Calculated properties

formula & symmetry & case & functional & remark & top zone-centre optical mode [1/cm] & measured \\
\hline
B1 cadmium oxide & - & +0.8% biaxial strain in the (001) plane & r2SCAN & without LO-TO splitting & 287 & unstrained CdO (rocksalt, Fm-3m): highest zone-centre phonon = 262 cm⁻¹ (infrared measurements) \\
TaMnCoAl & F$\bar{4}$3m, cubic & - & r2SCAN & without LO-TO splitting & 343 & - \\
Al$_{2}$NP & Pmc2$_{1}$, orthorhombic & -2% biaxial strain in the (010) plane & PBEsol & without LO-TO splitting & 687 & - \\
Cs$_{2}$PoI$_{6}$ & I4/m, tetragonal & - & r2SCAN & without LO-TO splitting & 137 & - \\
ZrTaV$_{4}$ & F$\bar{4}$3m, cubic & - & PBEsol & without LO-TO splitting & 315 & - \\
BaSrAl$_{4}$S$_{4}$Se$_{4}$ & C222, orthorhombic & at 4 GPa & PBEsol & without LO-TO splitting & 494 & - \\
PtNi$_{5}$ & P$\bar{6}$m2, hexagonal & - & r2SCAN & doubtful: the result may have an error that comes from the set-up or the analysis; without LO-TO splitting & 265 & - \\
YNiAuZn & R3m, rhombohedral & - & r2SCAN & without LO-TO splitting & 218 & - \\
LaAuSe2 & Pnnm & -3% biaxial strain in the (010) plane & HSE06 & without LO-TO splitting & 232 & - \\
HfNbSi2C4 & P3m1 & -0.75% biaxial strain in the (0001) plane & r2SCAN & without LO-TO splitting & 821 & - \\
CaHgSe$_{2}$ & R$\bar{3}$m, rhombohedral & - & SevenNet-l3i5 (machine-learned potential) & without LO-TO splitting & 161 & - \\
NaLi$_{2}$Se$_{9}$ & Imm2, orthorhombic & - & PBEsol & without LO-TO splitting & 272 & - \\
Li$_{3}$HF$_{2}$ & Immm, orthorhombic & - & SevenNet-0 (machine-learned potential) & without LO-TO splitting & 1061 & - \\
TaNbMo$_{2}$P$_{4}$ & Amm2, orthorhombic & - & PBEsol & without LO-TO splitting & 434 & - \\
stannite Cu2ZnSiTe4 & I-42m & -0.75% uniaxial strain along [110] & PET-OMAD-S (machine-learned potential) & without LO-TO splitting & 344 & - \\
KBe$_{2}$BO$_{3}$F$_{2}$ & R32, rhombohedral & -2.25% biaxial strain in the (10-10) plane, other dimensions held & r2SCAN & without LO-TO splitting & 1351 & - \\
magnesium telluride & R$\bar{3}$m, rhombohedral & -1% uniaxial strain along [11-20] & rVV10 & without LO-TO splitting & 246 & - \\
Ga$_{4}$P$_{2}$AsSb & P$\bar{4}$2m, tetragonal & - & r2SCAN & without LO-TO splitting & 337 & - \\
Ir2CuZn & C2/m & - & HSE06 & without LO-TO splitting & 251 & - \\
CaFe$_{2}$Al$_{3}$ & P4/mmm, tetragonal & +2.25% shear strain between [110] and [001] & MACE-MPA-0 (machine-learned potential) & without LO-TO splitting & 281 & - \\
NiCo2Sn2 & P-6m2 & - & PET-OMat-S (machine-learned potential) & not the ground state; without LO-TO splitting & 269 & - \\
Pt$_{6}$AuAs & Fm$\bar{3}$m, cubic & on the lattice of Pt6AuSb & r2SCAN & without LO-TO splitting & 173 & - \\
SrP & P$\bar{6}$m2, hexagonal & - & PBEsol & without LO-TO splitting & 316 & - \\
MgCd$_{2}$ZnTe$_{4}$ & R3m, rhombohedral & - & PBEsol & without LO-TO splitting & 267 & - \\